formula	symmetry	case	functional	remark	highest-frequency Γ mode without LO–TO splitting [cm⁻¹]	lab value
PdAu7	Fm-3m	-	PET-OMAD-S (machine-learned potential)	without LO-TO splitting	165	-
Na2YSbTe4	P2/m	-	DFT-r2SCAN	without LO-TO splitting	181	-
rock-salt GaTe	Fm-3m	+2.25% shear strain between [001] and [110]	DFT-r2SCAN	without LO-TO splitting	76	unstrained GaTe (C2/m): highest zone-centre phonon = 284 cm⁻¹ (Raman scattering)
CaLa2Te3	P-3m1	under +5.4% shear between [0001] and [1-100]	DFT-r2SCAN	without LO-TO splitting	198	-
SrAg2Se2	P-3m1	-	DFT (LDA)	without LO-TO splitting	178	-
Cs3Au3P2	R-3m	-	MACE-MPA-0 (machine-learned potential)	without LO-TO splitting	300	-
Se5S3	P1	at 2 GPa	HSE06+D3	without LO-TO splitting	432	-
BaZnGa2Al	I-4m2	+2% [001] uniaxial strain, lateral dimensions fixed	DFT-r2SCAN	without LO-TO splitting	249	-
SnGeO2	P4/nmm	-	r2SCAN+rVV10	without LO-TO splitting	557	-
AlAsO4	Cmmm	-	DFT-r2SCAN	without LO-TO splitting	863	-
In2GaSb3	P3m1	-	PET-OMat-S (machine-learned potential)	without LO-TO splitting	191	-
OsSb2	Pnnm	-	DFT-PBEsol	without LO-TO splitting	234	-
CsK2Au3	P4/mmm	-	DFT-PBEsol	without LO-TO splitting	144	-
CsScS2O8	P-3m1	-	r2SCAN+D3(BJ)-ATM	without LO-TO splitting	1293	-
MgGeN2 (magnesium germanium nitride)	Cm	-	DFT-PBEsol	without LO-TO splitting	790	-
Ca2Mg2Au4AlGa	C222	(010) biaxial strain, ε = -4.5%	DFT-HSE06	without LO-TO splitting	350	-